Simulation summary

formula  space group  case  theory  remark  result  observed
argutite (GeO2)  -  -  r2SCAN0  -  volume per atom 9 Å3/atom  volume = 9.26 Å³/atom (diffraction)
NaCaLuF6  #143  -  LDA  doubtful  hole effective mass (harmonic mean over directions) 9.156 mₑ  -
Ta6Ni3Pt  Amm2  -  PET-OMat-S (machine-learned potential)  -  polycrystalline transverse sound velocity 1.793 km s⁻¹; Debye temperature from elastic constants 240.2 K  -
B2NAs  #115  -0.8% uniaxial strain parallel to [001]  GFN1-xTB (tight binding)  -  volume per atom 10 Å3/atom  -
RhPt2Sn  #123  -  r2SCAN+rVV10  -  mean density of states in a window of roughly ±0.2 eV centred on EF 0.610 states/eV per atom; mean Fermi velocity ⟨vF⟩ 3.119 10⁵ m/s  -
Mn2HfGeN4  #8  -  PBEsol  not the ground state; without LO-TO splitting  maximum zone-center phonon frequency (no LO-TO splitting) 799 cm^-1  -
MgLaCu2  #225  (111) biaxial strain, ε = +1.2%  PET-OMAD-S (machine-learned potential)  -  energy difference ΔE with respect to the unstrained lattice 0.098 meV atom⁻¹; mean biaxial stress (tension positive) 0.374 GPa  -
infinite-layer SrCuO2  P4/mmm  +0.75% uniaxial strain along [100]  PET-OMAD-S (machine-learned potential)  -  energy difference ΔE with respect to the unstrained lattice 0.423 meV atom⁻¹; uniaxial stress (+ tensile, − compressive) 1.380 GPa  -
MgRh2Si  #225  -  PBEsol  -  mean density of states in a window of roughly ±0.2 eV centred on EF 0.343 states/eV per atom; mean Fermi velocity ⟨vF⟩ 4.427 10⁵ m/s; polycrystalline shear modulus in the Voigt-Reuss-Hill approximation 78.80 GPa; E_Hill 209.1 GPa; elastic tensor component C11 295.2 GPa; elastic tensor component C12 154.5 GPa  -
Ti3Pt4  #139  -  HSE06  -  mean density of states in a window of roughly ±0.2 eV centred on EF 0.443 states/eV per atom  -
Ag2BiGaSe4  #82  -  r2SCAN  -  volume per atom 28 Å3/atom  -
MgPb2I6  C2/m  +1.5% uniaxial strain along [010]  HSE06+D3(BJ)  -  calculated Eg^dir 3.258 eV; energy difference ΔE with respect to the unstrained lattice 0.678 meV atom⁻¹; uniaxial stress (+ tensile, − compressive) 0.381 GPa  -
TiTaMoAl  F-43m  -  PET-OMAD-S (machine-learned potential)  -  volume per atom 16 Å3/atom  -
Ba2PdAgC  P4/mmm  -  LDA  -  volume per atom 25 Å3/atom  -
ordered Mg0.375Zn0.625S0.875Se0.125  #156  -  PET-MAD-S 1.6 (machine-learned potential)  -  polycrystalline shear modulus in the Voigt-Reuss-Hill approximation 27.04 GPa; E_Hill 71.38 GPa; elastic tensor component C11 105.1 GPa; elastic tensor component C12 50.82 GPa; elastic tensor component C13 40.23 GPa; elastic tensor component C33 122.1 GPa  -
Hf2ZrSSe5  #8  (001) biaxial strain, ε = +1%  DD-r2SCANH  -  calculated electronic band gap 1.5 eV  -